formula & symmetry & measured & functional & mean atomic volume [Å³ per atom] \\
\hline
PbBi4Si5O18 & No. 6 & - & r2SCAN & 14.5 \\
ErVO4 & I41/a & ErVO4 (I41/amd): volume 13.17 Å³/atom (diffraction) & r2SCAN & 11.5 \\
Sr2La2As3 & No. 166 & - & r2SCAN+rVV10 & 35.3 \\
Th2N2Te & I4/mmm & volume 21.81 Å³/atom (diffraction) & r2SCAN & 22.2 \\
Sc5Zr2N9 & P4/mmm & - & r2SCAN & 12.1 \\
BaLa2SnOS & No. 129 & - & PBEsol & 28.0 \\
MgWN2 & No. 194 & - & HSE06 & 9.6 \\
Pt11Ge6 & No. 38 & - & r2SCAN & 16.1 \\
BaAc2O4 & Pnma & - & r2SCAN & 19.3 \\
LiHCO3 & No. 4 & - & r2SCAN+rVV10 & 9.0 \\
GaNb4Se8 & No. 216 & volume 21.76 Å³/atom (diffraction) & r2SCAN & 22.2 \\
γ-Ge3N4 & Fd-3m & - & r2SCAN & 10.0 \\